trigonal CdHgZn$_{2}$S$_{4}$ [P3m1]
functional: r²SCAN+D3(BJ)
m$_{h}$* (harmonic average over directions): 0.395 m0

cubic CsPbI$_{3}$ (cesium lead iodide) [Pm$\bar{3}$m]
functional: DFT-PBE
bulk modulus B$_{0}$: 15 GPa
measured: CsPbI3 (Pnma): bulk modulus = 14 GPa (powder, synchrotron XRD in a diamond anvil cell)

rhombohedral CaGa$_{2}$PbO$_{6}$ [R$\bar{3}$], 3 GPa
functional: HSE06@PBE
calculated minimum vertical band gap: 3.944 eV

orthorhombic Na$_{2}$SiO$_{3}$ (sodium metasilicate) [Cmc2$_{1}$], biaxially strained by +2% in the (010) plane
functional: DFT-PBEsol
mean atomic volume: 13.2 Å³ per atom
measured: unstrained Na2SiO3 (Cmc21): volume = 12.58 Å³/atom (diffraction)

cubic NaSn$_{3}$ [Pm$\bar{3}$m]
functional: PET-MAD-S 1.6 (machine-learned potential)
formation energy from the elements: -0.07 eV per atom

trigonal W$_{4}$MoCAs$_{4}$ [P3m1]
functional: DFT-PBEsol
density of states within about 0.2 eV of the Fermi energy: 0.480 states/eV per atom

In6GaAlN8 [Pm], at 12 GPa
functional: HSE06@PBE
calculated E$_{gap}$: 1.20 eV

rhombohedral CdZnTe$_{2}$ [R3m], biaxially strained by +1% in the (0001) plane
functional: DFT (LDA)
lowest q = 0 optical phonon frequency ν$_{opt}$ (minus sign if imaginary): 34.87 cm^-1

tetragonal Sr$_{2}$PdCdO$_{4}$ [P4/mmm]
functional: DFT-PBEsol
mass per unit volume: 5.387 g/cm3
mean nearest-neighbour (NN) spacing: 2.133 Å
lattice parameter a: 3.885 Å
unit-cell parameter c: 9.354 Å
mean Cd-site bond distance (CN = 2): 1.999 Å

orthorhombic NaBiS$_{2}$ (sodium bismuth sulfide) [Cmmm]
functional: DFT (LDA)
remark: doubtful: it includes the strain energy of another functional's geometry
ΔE relative to the Fdd2 configuration: -13.43 meV/atom

rhombohedral Zr$_{5}$C$_{2}$N$_{3}$ [R$\bar{3}$m]
functional: DFT-PBEsol
mean atomic volume: 12.2 Å³ per atom

rhombohedral Nb$_{4}$VC$_{5}$ [R$\bar{3}$m]
functional: DFT-PBEsol
density of states within about 0.2 eV of the Fermi energy: 0.422 states/eV per atom

MgFeCr4O8 [Imm2], -0.75% uniaxial strain along [100]
functional: DFT-r2SCAN
calculated E$_{gap}$: 0.49 eV

tetragonal CuMnSb [I$\bar{4}$m2], biaxially strained by +1% in the (100) plane
functional: rev-vdW-DF2
remark: doubtful: the average over energy may be far from the value at the Fermi level itself, and can even change the other way
density of states within about 0.4 eV of the Fermi energy: 0.422 states/eV per atom

rhombohedral Al$_{4}$As$_{3}$Sb [R3m]
functional: SevenNet-0 (machine-learned potential)
lowest q = 0 optical phonon frequency ν$_{opt}$ (minus sign if imaginary): 46.63 cm^-1

ZrPbPBr, sheet
functional: DFT-PBEsol
vacuum work function: 4.25 eV

tetragonal AlVO$_{4}$ (aluminum vanadate) [P$\bar{4}$2$_{1}$m]
functional: DFT-PBEsol
mean atomic volume: 9.6 Å³ per atom

tetragonal O6 Ru1 Sn1 Sr2 [I4/m, No. 87]
functional: MACE-MPA-0 (machine-learned potential)
lowest q = 0 optical phonon frequency ν$_{opt}$ (minus sign if imaginary): -71.01 cm^-1

InSe (indium monoselenide), isolated sheet
functional: PBE+D3(BJ)
calculated minimum vertical band gap: 1.423 eV

tetragonal Fe$_{2}$Pt$_{3}$Ni$_{3}$ [P4mm]
functional: DFT-PBEsol
formation energy from the elements: -0.12 eV per atom

ZrSi2O6 [C222], +2.4% biaxial strain in the (001) plane
functional: DFT-r2SCAN
mean atomic volume: 17.3 Å³ per atom

hexagonal LuLaRu$_{6}$Si$_{4}$ [P6/mmm]
functional: DFT-r2SCAN
lattice parameter a: 5.574 Å
unit-cell parameter c: 7.227 Å
mass per unit volume: 8.819 g/cm3
mean nearest-neighbour (NN) spacing: 2.543 Å
minimum distance from Si to its nearest neighbors: 2.401 Å
longest Si bond length in the first coordination shell: 2.438 Å

trigonal LiAgSn$_{2}$ [P$\bar{3}$m1]
functional: DFT-PBEsol
calculated E$_{gap}$: 0.00 eV

tetragonal InSb (indium antimonide) [P4/nmm]
functional: DFT (LDA)
formation energy from the elements: 0.13 eV per atom
measured: InSb (ZnS type, F-43m): formation enthalpy = -30.7 kJ/mol (298 K)